When CMo₂Nb (I4/mmm) is calculated with r²SCAN, the volume is 13.9 Å³ per atom.
When HLiS (P4/nmm) is calculated with r2SCAN+rVV10, the volume is 16.1 Å³ per atom. Experimentally, HLiS (Ama2) has a volume of 15.90 Å³/atom (diffraction).
When BiO₆Pb₂V (Cmc2₁) is calculated with r²SCAN, the volume is 16.5 Å³ per atom. As measured, BiO6Pb2V (Pc) has a volume of 16.36 Å³/atom (diffraction).
When HfTe₃ (Cmcm) is calculated with rev-vdW-DF2, the volume is 28.1 Å³ per atom.